First-principles data

Formula & Space group & System & Method & Result & experiment \\
\hline
LiAuNb$_{2}$O$_{6}$ & R3 & - & r2SCAN+rVV10 & mean atomic volume 11.5 A^3/atom & - \\
WOSBr$_{6}$ & C2 & - & HSE06 hybrid DFT & theoretical band gap E$_{g}$ 1.18 eV & - \\
Zr(OH)2F2·5H2O & P2/c & - & r2SCAN+rVV10 & formation energy per atom -1.59 eV/atom & - \\
Nb3As & I-4 & - & r2SCAN meta-GGA & mean atomic volume 17.4 A^3/atom & Nb3As (P42/n): volume = 17.22 Å³/atom (diffraction) \\
CsCo2TaSe6 & C2 & no spin & r2SCAN meta-GGA & mean atomic volume 27.8 A^3/atom & - \\
ScMo$_{2}$GaB$_{4}$ & Pmmm & - & r2SCAN meta-GGA & mean atomic volume 10.5 A^3/atom & - \\
HfTa$_{2}$H$_{4}$ & I4$_{1}$/a & - & r2SCAN+rVV10, from the Fermi surface & average unscreened plasma frequency 3.75 eV & - \\
orthorhombic CeMn2B6 & Immm, orthorhombic & - & DFT (PBE) & net spin moment 0.00 μ_B/atom & - \\
K3BaMgAu & P4/nmm & - & r2SCAN meta-GGA & net spin moment 0.07 μ_B/atom & - \\
Li4Ca3(CO3)5 & C2 & - & at 0 K, r2SCAN & largest linear electro-optic coefficient at constant strain 2.08 pm/V; maximum clamped electro-optic figure of merit n³r 8.0 pm/V; maximum clamped n³r/ε (ε along the applied field) 1.16 pm/V & - \\
RbAuS & Cmcm & gap: HSE06, wavelength: 589, thickness: 500 & an independent-particle absorption spectrum (r2SCAN, shifted to HSE06's gap) & theoretical absorption onset offset E$_{onset}$ − E$_{g}$ 0.56 eV; polarization-dependent absorption edge shift 0.32 eV; linear absorption coefficient at a wavelength of 589 nm 0.00 per μm; photovoltaic efficiency limit for an absorber thickness of 500 nm 1.8 %; index of refraction n for 589 nm light 2.25; refractive-index anisotropy at 589 nm 0.449 & - \\
WMoB$_{2}$ & I4$_{1}$md & - & r2SCAN meta-GGA & bulk modulus B 344 GPa; shear modulus μ 219 GPa; Young's modulus of elasticity 542 GPa & - \\
AcTeBr & Pmmn & - & an independent-particle absorption spectrum (r2SCAN, shifted to HSE06's gap) & refractive-index anisotropy at 589 nm 0.342; index of refraction n for 589 nm light 2.34; theoretical absorption onset offset E$_{onset}$ − E$_{g}$ 0.39 eV & - \\
Na$_{2}$InAlTe$_{4}$ & I-4 & - & r2SCAN+rVV10 & calculated density 4.14 g cm⁻³; decomposition energy (negative if stable) 15 meV atom⁻¹; E$_{coh}$ per atom 3.09 eV/atom & - \\
LiNbO3-type zinc metatitanate & - & - & DD-r2SCANH with spin-orbit coupling & lowest direct band-to-band transition energy minus band gap in DD-r2SCANH 0.07 eV & - \\
indium selenoiodide (InSeI) & Pnma & - & an optimally tuned hybrid with spin-orbit coupling & theoretical band gap E$_{g}$ 2.08 eV & - \\
LiPtZnAl & F-43m & - & r2SCAN meta-GGA & calculated density 8.85 g cm⁻³; decomposition energy (negative if stable) 4 meV atom⁻¹; E$_{coh}$ per atom 3.82 eV/atom; D(E$_{F}$) 0.27 per eV per atom & - \\
BaPo(BO$_{3}$)$_{2}$ & R-3 & - & DFT (PBEsol) & mean atomic volume 14.2 A^3/atom & - \\
PbGeBr2Cl2 & P1 & - & r2SCAN+rVV10 & static k value 16.2 & - \\
BaSr(TeO3)2 & P1 & no spin & r2SCAN meta-GGA & calculated density 5.07 g cm⁻³; E$_{coh}$ per atom 4.59 eV/atom & - \\
PbMgZn$_{2}$Te$_{4}$ & R3m & - & r2SCAN meta-GGA & calculated density 5.68 g cm⁻³; decomposition energy (negative if stable) 38 meV atom⁻¹; E$_{coh}$ per atom 2.71 eV/atom & - \\
Zn(CN)2 & P-43m & - & r2SCAN meta-GGA & ε$_{inf}$ 2.21; frequency of the lowest-lying optic mode at the zone centre 64 cm⁻¹; ω$_{max}$(Γ) with LO–TO splitting 2285 cm⁻¹; average frequency ω$_{avg}$ of the polar lattice vibrations 206 cm⁻¹ & - \\
IrTeI & Pmmn & - & r2SCAN with spin-orbit coupling & E$_{inv}$ (r2SCAN, negative for inverted bands) -0.31 eV & - \\
Li$_{2}$GeTe$_{3}$ & Cmc2$_{1}$ & - & HSE06 with spin-orbit coupling & HSE06 band-gap energy (SOC included) 1.29 eV; HSE06 spin splitting at the valence band maximum 20 meV; HSE06 Rashba coefficient α$_{R}$ at the VBM 0.35 eV Å; uniaxial share of the spin texture around the valence band maximum, calculated with HSE06 100 %; HSE06-calculated overall uniaxial share of spin polarisation at the valence band edge 100 %; HSE06 spin-splitting energy ΔE at the CBM 3 meV & - \\
Al$_{2}$SiO$_{5}$ & Imm2 & - & r2SCAN meta-GGA & net spin moment 0.00 μ_B/atom & - \\
Co$_{3}$Cu$_{2}$Be$_{2}$Al$_{2}$ & I4mm & - & r2SCAN meta-GGA & formation energy per atom -0.28 eV/atom & - \\
Zr$_{2}$SnB$_{2}$ & P-6m2 & - & DFT (PBEsol) & formation energy per atom -0.90 eV/atom & - \\
LaTeCl & P4/nmm & - & r2SCAN meta-GGA & clamped-ion permittivity ε$_{∞}$ computed with the r2SCAN functional 7.50 & - \\
K$_{2}$Na$_{2}$BaSb$_{2}$ & R3m & - & r2SCAN+rVV10 & mean atomic volume 35.4 A^3/atom & - \\
D03 YMg3 & Fm-3m & - & r2SCAN meta-GGA & net spin moment 0.00 μ_B/atom & - \\
CrSnO$_{2}$F & P4mm & - & HSE06 hybrid DFT & theoretical minimum direct band gap 2.59 eV & - \\
calcium indate (CaIn$_{2}$O$_{4}$) & Fd-3m & - & r2SCAN meta-GGA & effective mass of electrons 0.32 mₑ & - \\